MoTe in Cmcm
functional: r2SCAN+rVV10
average volume per atom: 27.9 Å3/atom

CaMg15Si8 in F-43m
functional: r2SCAN
decomposition energy (negative if stable): 29 meV atom⁻¹

Pb2Tc3O8 in P2/m
functional: HSE06
formation energy: -1.34 eV per atom

Nd2Tb4O8(O2) in C2/m
functional: r2SCAN
crystallographic density D_x: 7.97 g/cm^3

Zn3MnVN4 in P-421m
functional: r2SCAN
average volume per atom: 11.8 Å3/atom

CoNi2Zn in I4/mmm
functional: r2SCAN
magnetic moment: 0.70 μB per atom

FeSiB in C2/m
functional: r2SCAN+DMFT at 600 K with a fixed double counting, paramagnetic
paramagnetic DMFT band gap: 0.0 eV
largest DMFT instantaneous local moment m_inst along the spin quantisation axis: 1.66 Bohr magnetons
maximum persistent local moment μ_loc (one Cartesian component, paramagnetic DMFT): 0.45 Bohr magnetons

SrB4O7 in C2
functional: HSE06
magnetic moment: 0.00 μB per atom

Ni3SnTe4 in P63/mmc
functional: r2SCAN+rVV10
formation energy: -0.28 eV per atom

Ca2SnSiTe6 in I-42m
functional: r2SCAN
crystallographic density D_x: 4.75 g/cm^3
decomposition energy (negative if stable): 149 meV atom⁻¹
atomisation energy per atom: 3.29 eV per atom
electronic density of states at the Fermi level N(E_F): 0.02 per eV per atom

LuMgTiH7 in P21/c
functional: r2SCAN+rVV10
remark: the magnetic order is undecided
magnetic moment: 0.00 μB per atom

KFePdF6 in I4/mmm
functional: r2SCAN+U
calculated minimum direct energy gap: 2.16 eV

ScTaO3S in Pmmm
functional: r2SCAN+rVV10
crystallographic density D_x: 6.09 g/cm^3
decomposition energy (negative if stable): 191 meV atom⁻¹
atomisation energy per atom: 6.87 eV per atom
electronic density of states at the Fermi level N(E_F): 0.00 per eV per atom

VTcO4 in I41md
functional: r2SCAN+U
remark: the magnetic order is undecided
magnetic moment: 0.67 μB per atom

chalcopyrite CuGaSe2 in I-42d, (101) surface
functional: r2SCAN+rVV10
surface energy: 0.62 J m-2

TaCN3 in P2/m
functional: r2SCAN+rVV10
magnetic moment: 0.00 μB per atom

RuGe2 (1 1 0) surface in C2/m
functional: r2SCAN
surface energy: 1.31 J m-2

CaCeEuYBi2Au2O12 (1 0 0) surface in P1
functional: r2SCAN
surface energy: 0.79 J m-2

Si3N4 in Pmn21
functional: r2SCAN
magnetic moment: 0.00 μB per atom

CoPtGa2Te6 in P2/m
functional: r2SCAN+rVV10
average volume per atom: 26.2 Å3/atom

Rb7K2Pt2C4I5 in P21/m
functional: r2SCAN+rVV10
crystallographic density D_x: 3.93 g/cm^3
decomposition energy (negative if stable): 18 meV atom⁻¹
atomisation energy per atom: 3.80 eV per atom

Co2PdGa3 in P-3m1
functional: r2SCAN
magnetic moment: 0.34 μB per atom

SrZrO3 in Pnma
functional: r2SCAN
bulk modulus: 160 GPa
experimental value: bulk modulus 157 GPa (powder, quoted from McKnight et al. and Knight and Bull)

MoCuAsS in R3m
functional: HSE06
calculated energy gap: 0.71 eV